DFT results

Q: What does PET-MAD-S 1.6+D3(BJ) (machine-learned potential) give for Mg2CdHg4S7 (R3m) (+0.5% biaxial strain in the (0001) plane)?
A: The E(ε) − E(0) is 0.335 meV/atom and the average in-plane stress (tensile positive) is 0.433 GPa.

Q: What does PET-OMat-S (machine-learned potential) give for Cs2Rb2NaAg3S4 (Fmm2) (remark: without LO-TO splitting)?
A: The highest phonon wavenumber at q = 0 (without LO–TO splitting) is 217 cm⁻¹.

Task: estimate the r2SCAN result for CrCu3Te3Se (R3m).
Answer: ΔHf -0.2 eV atom⁻¹

Q: What does HSE06 give for MnZn4 (Im-3m) (remark: not the ground state)?
A: The volume is 21 A^3/atom.

Q: What does SevenNet-0 (machine-learned potential) give for NiAu4Cu2 (I4/mmm)?
A: The B0 is 127 GPa.

Task: estimate the r2SCAN+rVV10 result for CaNiAu (Imma).
Answer: near-Fermi-level density of states (DOS, window half-width ≈ 0.2 eV) 0.453 states/eV per atom

Q: What does PBEsol give for In5P4As (I-4m2)?
A: The ΔHf is -0.2 eV atom⁻¹.

Q: What does PET-OMat-S (machine-learned potential) give for InBiO2 (P63/mmc) (-1.2% biaxial strain in the (11-20) plane)?
A: The lowest q = 0 optical phonon frequency ν_opt (minus sign if imaginary) is 25.55 cm⁻¹.

Q: What does DD-RSH-CAM+SOC give for Ba3SiO5 (I4/mcm)?
A: The computed direct gap Eg,dir is 6.574 eV.

Q: What does PBEsol give for w-BAs (remark: without LO-TO splitting)?
A: The highest phonon wavenumber at q = 0 (without LO–TO splitting) is 701 cm⁻¹.
Experimentally, BAs (zinc blende, F-43m) has a highest zone-centre phonon of 697.7 cm⁻¹ (single crystal, Raman spectroscopy).

Task: estimate the rev-vdW-DF2 result for RaIn2Br6 (R3).
Answer: volume 39 A^3/atom

Task: estimate the SevenNet-0 (machine-learned potential) result for MnPtCu2 (I4/mmm) (remark: without LO-TO splitting).
Answer: highest phonon wavenumber at q = 0 (without LO–TO splitting) 199 cm⁻¹